DFT results

- monoclinic BaNi₂Al [#11]: DFT-r2SCAN cell volume per atom 23.3 Å3/atom
- orthorhombic NbMo₂GaB₄ [#47]: DFT-r2SCAN cell volume per atom 10.4 Å3/atom
- orthorhombic Mn₃ClF₅ [#65]: r2SCAN+U cell volume per atom 14.4 Å3/atom
- trigonal Pt(NO₂)₂(NO₃)₆ [#147], no spin: r2SCAN+rVV10 cell volume per atom 12.9 Å3/atom
- monoclinic Ge₂TaO₆ [#5]: DFT-r2SCAN cell volume per atom 13.2 Å3/atom
- tetragonal TiCu₃Au₂ [#139]: DFT-r2SCAN cell volume per atom 14.7 Å3/atom
- NiCoS2 [P3m1]: r2SCAN+rVV10 cell volume per atom 16.2 Å3/atom
- trigonal YAu₃P₂ [#164]: r2SCAN+rVV10 cell volume per atom 18.8 Å3/atom
- monoclinic Bi₂FeTe₅ [#6]: r2SCAN+rVV10 cell volume per atom 35.0 Å3/atom
- CaHfO [Pmmn]: DFT-r2SCAN cell volume per atom 16.8 Å3/atom
- monoclinic LiMgCrVO₄ [#10]: r2SCAN+U cell volume per atom 9.2 Å3/atom
- orthorhombic CoBrF [#31]: r2SCAN+rVV10 cell volume per atom 19.1 Å3/atom
- monoclinic BiB₂Se₆ [#14]: r2SCAN+rVV10 cell volume per atom 22.8 Å3/atom
- orthorhombic KMnC₄Sb [#71]: DFT-r2SCAN cell volume per atom 18.3 Å3/atom
- rhombohedral Y₅SiP₃ [#160]: DFT-HSE06 cell volume per atom 25.1 Å3/atom
- tetragonal WSi₃ [#139]: DFT-r2SCAN cell volume per atom 14.4 Å3/atom
- monoclinic BiSb₂Se₅ [#11]: r2SCAN+rVV10 cell volume per atom 28.0 Å3/atom
- cubic Fe₃Co₂Al₈ [#217]: DFT-r2SCAN cell volume per atom 12.9 Å3/atom
- rhombohedral Ag₂ZnPtS₄ [#166]: r2SCAN+rVV10 cell volume per atom 17.3 Å3/atom
- orthorhombic BaPt₅In₂ [#58]: DFT-r2SCAN cell volume per atom 20.3 Å3/atom
- monoclinic BaLaFe₃O₇ [#4]: r2SCAN+U cell volume per atom 15.4 Å3/atom
- trigonal SrZn₃O₄ [#152]: DFT-r2SCAN cell volume per atom 13.1 Å3/atom
- MgCdS2 [Pna21]: r2SCAN+rVV10 cell volume per atom 23.7 Å3/atom
- orthorhombic Ba₂FeCrO₅ [#51]: r2SCAN+U cell volume per atom 15.6 Å3/atom
- Ga3VO6 [F222]: r2SCAN+U cell volume per atom 10.7 Å3/atom
- cubic Nb₁₂Mn₃Ru [#221]: DFT-r2SCAN cell volume per atom 16.7 Å3/atom
- CaPtH6 [R-3m]: DFT-r2SCAN cell volume per atom 9.3 Å3/atom
- trigonal LuOsPd [#143]: DFT-r2SCAN cell volume per atom 18.2 Å3/atom
- Cr3S4-type tricobalt tetraselenide: r2SCAN+rVV10 cell volume per atom 16.6 Å3/atom [experiment: volume = 16.40 Å³/atom (diffraction)]
- cubic SrBi₃ [#221]: DFT-r2SCAN cell volume per atom 32.2 Å3/atom
- monoclinic NiPtS₂ [#12]: r2SCAN+rVV10 cell volume per atom 15.9 Å3/atom
- monoclinic ScSn₂SbS₆ [#14]: HSE06+D3 cell volume per atom 22.3 Å3/atom